DFT results

RhRb3H6 (Fm-3m, cubic), -0.8% uniaxial deformation along [110] by PBEsol (remark: without LO-TO splitting) => maximum zone-center phonon frequency (no LO-TO splitting) 1940 cm-1
GaPdTiLi (F-43m, cubic) by PET-OMAD-S+D3(BJ) (machine-learned potential) (remark: without LO-TO splitting) => maximum zone-center phonon frequency (no LO-TO splitting) 442 cm-1
SiSSe (Ima2) by optB86b-vdW (remark: doubtful: it relaxed to a cell whose proportions differ from the given one's by over 8%; without LO-TO splitting) => maximum zone-center phonon frequency (no LO-TO splitting) 563 cm-1
MoW2TaP4 (Amm2, orthorhombic) by PET-MAD-S 1.6 (machine-learned potential) (remark: without LO-TO splitting) => maximum zone-center phonon frequency (no LO-TO splitting) 444 cm-1
AlGa2ScN4 (Cmmm, orthorhombic), under biaxial strain of +1% in the (010) plane by PBEsol (remark: without LO-TO splitting) => maximum zone-center phonon frequency (no LO-TO splitting) 675 cm-1
Y2O3 (yttrium oxide) (Pbcn, orthorhombic), external pressure of 15 GPa by PBEsol (remark: without LO-TO splitting) => maximum zone-center phonon frequency (no LO-TO splitting) 627 cm-1; vs expt.: Y2O3 (Ia-3) at ambient pressure: highest zone-centre phonon = 592 cm⁻¹ (powder, Raman)
Sn2GeSiO8 (C2/m, monoclinic) by SevenNet-0+D3(BJ) (machine-learned potential) (remark: without LO-TO splitting) => maximum zone-center phonon frequency (no LO-TO splitting) 808 cm-1
Sn4GaZnRu6 (P6/mmm, hexagonal) by PBEsol (remark: without LO-TO splitting) => maximum zone-center phonon frequency (no LO-TO splitting) 288 cm-1
Au4Pd4Ge (I4/mmm, tetragonal) by HSE12s (remark: without LO-TO splitting) => maximum zone-center phonon frequency (no LO-TO splitting) 181 cm-1
laitakarite (Bi4Se3) (R-3m, rhombohedral) by GFN1-xTB (tight binding) (remark: without LO-TO splitting) => maximum zone-center phonon frequency (no LO-TO splitting) 191 cm-1
SnPb2MgS4 (P2/m, monoclinic), +2.4% axial strain along [100] at fixed cross-section by PBEsol (remark: without LO-TO splitting) => maximum zone-center phonon frequency (no LO-TO splitting) 239 cm-1
HgMg2P2 (P3m1, trigonal) by PBEsol (remark: without LO-TO splitting) => maximum zone-center phonon frequency (no LO-TO splitting) 300 cm-1
GeSe (germanium selenide) (P3m1, trigonal) by rVV10 (remark: without LO-TO splitting) => maximum zone-center phonon frequency (no LO-TO splitting) 229 cm-1; vs expt.: GeSe (gamma, hexagonal layered, P63mc): highest zone-centre phonon = 269 cm⁻¹ (Raman spectroscopy)
PtAu2In (I-4m2) by PBEsol (remark: without LO-TO splitting) => maximum zone-center phonon frequency (no LO-TO splitting) 151 cm-1
Ga2InB2P5 (R3m, rhombohedral) by PET-OMAD-S (machine-learned potential) (remark: without LO-TO splitting) => maximum zone-center phonon frequency (no LO-TO splitting) 717 cm-1
In2Sb2S3Se3 (R3m) by HSE06+D3(BJ) (remark: without LO-TO splitting) => maximum zone-center phonon frequency (no LO-TO splitting) 290 cm-1
chalcopyrite CuBS2, under biaxial strain of +2.25% in the (100) plane by PBEsol (remark: without LO-TO splitting) => maximum zone-center phonon frequency (no LO-TO splitting) 639 cm-1
Al2GaBN4 (I-42m, tetragonal), (001) in-plane biaxial strain of -3%, no out-of-plane cell relaxation by PBEsol (remark: without LO-TO splitting) => maximum zone-center phonon frequency (no LO-TO splitting) 886 cm-1
Cd2Ir (Fm-3m, cubic), with the lattice vectors of IrIn2 by r2SCAN (remark: without LO-TO splitting) => maximum zone-center phonon frequency (no LO-TO splitting) 140 cm-1
Y3Fe2In (P4/mmm) by r2SCAN (remark: doubtful: it relaxed to a cell whose proportions differ from the given one's by over 8%; without LO-TO splitting) => maximum zone-center phonon frequency (no LO-TO splitting) 188 cm-1
Mn4TiTa (F-43m, cubic) by PBEsol (remark: without LO-TO splitting) => maximum zone-center phonon frequency (no LO-TO splitting) 375 cm-1
Y2GeSi2 (Immm, orthorhombic) by HSE06 (remark: without LO-TO splitting) => maximum zone-center phonon frequency (no LO-TO splitting) 399 cm-1
La3P2O (Immm, orthorhombic) by PBEsol (remark: without LO-TO splitting) => maximum zone-center phonon frequency (no LO-TO splitting) 286 cm-1
RuWN2 (P3m1, trigonal) by PBEsol (remark: without LO-TO splitting) => maximum zone-center phonon frequency (no LO-TO splitting) 731 cm-1
ordered MgS0.8Se0.2 (R3m, rhombohedral) by r2SCAN (remark: without LO-TO splitting) => maximum zone-center phonon frequency (no LO-TO splitting) 410 cm-1
omega-niobium (P6/mmm, hexagonal), +3% uniaxial deformation along [1-100] by r2SCAN (remark: without LO-TO splitting) => maximum zone-center phonon frequency (no LO-TO splitting) 194 cm-1
HfSi6C2Ge5 (R3m, rhombohedral) by MACE-MPA-0 (machine-learned potential) (remark: without LO-TO splitting) => maximum zone-center phonon frequency (no LO-TO splitting) 648 cm-1
AgAlSe2 (P3m1), +1.5% uniaxial strain along [1-100], other dimensions held by PBEsol (remark: without LO-TO splitting) => maximum zone-center phonon frequency (no LO-TO splitting) 354 cm-1
ZrYAs2 (R-3m, rhombohedral), with the lattice vectors of YZrP2 by r2SCAN (remark: without LO-TO splitting) => maximum zone-center phonon frequency (no LO-TO splitting) 267 cm-1
GaInScN3 (P3m1, trigonal) by PET-MAD-S 1.6 (machine-learned potential) (remark: without LO-TO splitting) => maximum zone-center phonon frequency (no LO-TO splitting) 649 cm-1
PbSrC4N4S4 (C2, monoclinic) by r2SCAN (remark: without LO-TO splitting) => maximum zone-center phonon frequency (no LO-TO splitting) 2086 cm-1
GaNaAs (C2/m, monoclinic), external pressure of 1.5 GPa by PET-MAD-S 1.6 (machine-learned potential) (remark: without LO-TO splitting) => maximum zone-center phonon frequency (no LO-TO splitting) 270 cm-1